DFT results

Compound  Symmetry  lab value  Method  Bulk modulus [GPa]
thortveitite-type Cd2As2O7  C2/m  -  DFT (r2SCAN)  105
B1 CNb  -  bulk modulus 296 GPa  DFT (r2SCAN)  313
CaClHO  P6₃mc  -  r2SCAN+rVV10  49
Se₃Y₂  Fddd  -  r2SCAN+rVV10  46
AlBTa  Cmcm  -  DFT (r2SCAN)  207
La₃Si₂  P4/mbm  -  DFT (PBEsol)  62
Ba₂O₅Sc₂  Ima2  -  r2SCAN+rVV10  111
Al₃P₃Si₂  R3m  -  DFT (r2SCAN)  88
Fe₃Ti₅  P4/mmm  -  DFT (r2SCAN)  160
CCr₂Si₂Y  P4/mmm  -  DFT (r2SCAN)  154
CsF₆FeMg  Imma  -  r2SCAN+U  58
PSbSnZn  Cc  -  r2SCAN+rVV10  61
TiCrMn  Amm2  -  DFT (r2SCAN)  104
CsCOF3  P21/c  -  DFT (r2SCAN)  15
Cd₄OS₃  Pmn2₁  -  r2SCAN+rVV10  72
SrInF5  C2/c  -  DFT (r2SCAN)  95
CoNi₃Si₄  P2₁/m  -  DFT (r2SCAN)  190
B₂BaSe₄  Cccm  -  r2SCAN+rVV10  39
H₂KO₂Rb  P2₁  -  r2SCAN+rVV10  31
CdIn₄SSb₄  Cm  -  r2SCAN+rVV10  47
Ga₃Se  R3̄m  -  r2SCAN+rVV10  59
Ba3Sn2O7  I4/mmm  -  DFT (r2SCAN)  125
AlFeMn₇Ta₃  P3m1  -  DFT (r2SCAN)  116
rock salt CeO  -  -  DFT (r2SCAN)  123
CaF₅Mn  C2/c  -  r2SCAN+U  75
CdP₂Si chalcopyrite  -  bulk modulus 97 GPa (chalcopyrite)  DFT (r2SCAN)  83
CaO₃Si  P2₁/c  CaO3Si (perovskite, Pm-3m): bulk modulus 232 GPa (X-ray diffraction compression)  DFT (r2SCAN)  99
LaBi  Fm-3m  bulk modulus 52 GPa (rock salt (B1), powder, high-pressure synchrotron XRD)  DFT (r2SCAN)  51
I₄SSb₄Se₃  Pm  -  r2SCAN+rVV10  21
stannite Cu₂HgSe₄Sn  -  -  DFT (r2SCAN)  60
F₆NiPd  R3̄  -  r2SCAN+U  50
BiKO₂  C2/c  -  DFT (r2SCAN)  33